Computed values

monoclinic Sc2GaAlO6 in Cm, #8 / PBEsol / theoretical minimum direct energy gap 2.817 eV
orthorhombic Hf4CN2 in Cmme, #67, under 2.5 GPa / r²SCAN / V/N 13 Å3/atom
Hf3Zr3TiN7 in I4mm, -1.2% biaxial strain in the (100) plane / PET-MAD-S 1.6 (machine-learned potential) / strain energy 4.517 meV/atom / average in-plane normal stress (+ tensile, − compressive) -5.274 GPa
tetragonal Ga2Al2B3As7 in I-4m2, #119 / revTPSS / harmonic average of the effective mass of holes over crystal directions 0.200 m0
monoclinic CuSbS2O8 in Pm, #6, -2.4% biaxial (001) strain at constant perpendicular cell length / PBEsol / strain energy 7.089 meV/atom / average in-plane normal stress (+ tensile, − compressive) -3.261 GPa
tetragonal Sr2NbTiO6 in P4/mmm, #123, -1.6% uniaxial deformation along [001] / PET-MAD-S 1.6 (machine-learned potential) / strain energy 3.206 meV/atom / uniaxial stress (tension positive) -5.226 GPa
hexagonal MnBi in P63/mmc, #194, under 6 GPa / PBEsol (remark: doubtful: the average over energy may be far from the value at the Fermi level itself, and can even change the other way) / electronic density of states near the Fermi level (within about 0.2 eV) 0.664 states/eV per atom / average electron speed at the Fermi level 4.424 10⁵ m/s / spin polarisation in the vicinity of the Fermi level -13.92 %
tetragonal ordered Sc0.5In0.5N in P4/mmm, #123 / PBE (remark: without LO-TO splitting) / highest optical phonon frequency at Γ 492 cm^-1
cubic Ag2S in Fm-3m, #225, under 4 GPa / PBEsol / V/N 18 Å3/atom; vs expt.: Ag2S (P21/c) at ambient pressure: volume = 17.97 Å³/atom (diffraction)
tetragonal Pt6GeSb in I4mm, #107 / PET-OMAD-S (machine-learned potential) / incompressibility 194 GPa
tetragonal Sc2GaAlN4 in P4mm, #99 / PBEsol / density ρ 4.959 g/cm3 / avg. NN distance rNN 2.042 angstrom
cubic HfPtSi in F-43m, #216 / PBE0 / theoretical minimum direct energy gap 3.664 eV
Ruddlesden–Popper Li2SrTa2O7 in I4/mmm, #139, ε_biax = -1.2% in the (001) plane / PBE / softest optical mode frequency at q = 0 (negative if unstable) 75.47 cm^-1
monoclinic ordered Hf0.5Ti0.5O2 in P21/m, #11 / GLLB-SC (remark: doubtful) / harmonic average of the effective mass of holes over crystal directions 1.764 m0
monoclinic In2GaAs3 in Cm, #8 / PBEsol / V/N 26 Å3/atom
orthorhombic HfGeTi2O8 in Pmm2, #25 / r²SCAN+D3(BJ) (remark: doubtful: it includes the strain energy of another functional's geometry) / enthalpy of formation -2.9 eV atom⁻¹
cubic MgYAuIn in F-43m, #216 / PBE / a 7.106 angstrom / density ρ 7.867 g/cm3 / avg. NN distance rNN 3.077 angstrom
monoclinic Ni3Cu3Sn2 in Pm, #6, ε_biax = +3% in the (001) plane / PBEsol / electronic density of states near the Fermi level (within about 0.2 eV) 0.556 states/eV per atom
monoclinic MgCo3O4 in Pm, #6 / PBEsol / theoretical energy band gap 0.0 eV
trigonal HgMn3Te4 in P-3m1, #164, ferromagnetic order / LDA / magnetic moment per atom 1.3 μB/atom
tetragonal Pb2TiMnO6 in P4/mmm, #123 / MACE-MPA-0 (machine-learned potential) / softest optical mode frequency at q = 0 (negative if unstable) -136.9 cm^-1
berndtite (SnS2) in P-3m1, #164, -3% uniaxial deformation along [11-20] / SevenNet-l3i5+D3(BJ) (machine-learned potential) / strain energy 6.841 meV/atom / uniaxial stress (tension positive) -3.333 GPa
rhombohedral ordered Ge0.4Si0.6 in R3m, #160, ε_biax = +2.4% in the (0001) plane / PBE / V/N 23 Å3/atom
marcasite-type OsP2 / PBE / softest optical mode frequency at q = 0 (negative if unstable) 152.0 cm^-1